| crystal | space group | system | functional | remark | result | measured |
|---|---|---|---|---|---|---|
| SnO2 (tin oxide) | - | isolated sheet | PBE0@PBE | - | calculated smallest direct gap 5.622 eV | - |
| cristobalite-type BAsO4 | No. 82 | (001) in-plane biaxial strain of +1.5% | DFT-PBEsol | - | lattice constant a 4.590 Å; lattice constant c 6.729 Å; density 3.507 g/cm³; mean distance to the nearest neighbour 1.516 Å; shortest distance from B to its first shell of neighbours 1.475 Å; longest distance from B to its first shell of neighbours 1.475 Å | unstrained BAsO4 (tetragonal, I-4): a = 4.459, c = 6.796 Å, density = 3.64 g/cm³ (298 K) |
| cubic K2NbSbO6 | No. 225 | - | SevenNet-0 (machine-learned potential) | - | shear modulus (Hill average) 101.7 GPa; Young's modulus (Hill average) 249.3 GPa; Poisson's ratio (Hill average) 0.226; longitudinal speed of sound in a polycrystal 7.670 km/s; transverse speed of sound in a polycrystal 4.563 km/s; elastic Debye temperature 636.0 K | - |
| tetragonal BaFCl | No. 129 | - | PET-OMat-S (machine-learned potential) | - | volume 24.3 Å³/atom | volume = 23.56 Å³/atom (diffraction) |
| MnPTe3 | - | isolated sheet | optB86b-vdW | - | work function 4.47 eV | - |
| rhombohedral K3Au3Sb2 (potassium gold antimonide) | No. 166 | ε_[0001] = +0.75%, uniaxial | DFT-PBE | - | mean transverse strain -0.259 % | - |
| L12 Cu3Au | Pm-3m | - | DFT-PBEsol | - | lowest optical phonon at the zone centre (negative if imaginary) 126.6 cm⁻¹ | - |
| GaAlO3 | I4/mcm | - | DFT-PBEsol | - | electron effective mass 0.16 m_e | - |
| V3Se4 (vanadium selenide) | - | isolated sheet | DFT-PBEsol | - | work function 4.99 eV | - |
| tetragonal Pb3ZrTi2O9 (lead zirconium titanium oxide) | No. 99 | (001) in-plane biaxial strain of -3% | SevenNet-l3i5 (machine-learned potential) | doubtful: it relaxed to a cell whose proportions differ from the given one's by over 8% | volume 14.6 Å³/atom | - |
| VZrTi2N4 | C2/m | - | DFT-PBEsol | - | formation energy -1.69 eV/atom | - |
| tetragonal Sr3Ti2SnO9 (strontium titanium tin oxide) | No. 123 | - | PBE0 | - | calculated smallest direct gap 4.351 eV | - |